Simulation summary

DFT (LDA) run on hexagonal beta-CuCNS finished: volume = 15.9 Å³/atom; vs experiment: CuCNS (Pbca): volume 16.53 Å³/atom (diffraction)
SevenNet-l3i5 (machine-learned potential) run on Co5B2 (C2/c) finished: volume = 9.2 Å³/atom
r2SCAN+rVV10 run on C20H16Br2 (P-1), -0.75% biaxial strain in the (001) plane finished: volume = 10.1 Å³/atom; vs experiment: unstrained C20H16Br2 (P-1): volume 10.60 Å³/atom (133 K, diffraction)
rev-vdW-DF2 run on SOCl2 (P21/c), at 4 GPa finished: volume = 18.7 Å³/atom
DFT (r2SCAN) run on Cd5Mg2S6Se (R3m) finished: volume = 25.1 Å³/atom
PET-MAD-S 1.6 (machine-learned potential) run on PbPd2 (P6_3/mmc) finished: volume = 18.1 Å³/atom
DFT (r2SCAN) run on CuHg7 (Cmmm) finished: volume = 22.9 Å³/atom
DFT-PBEsol run on Au5CaSi2 (Immm), -1% uniaxial strain along [010] finished: volume = 18.5 Å³/atom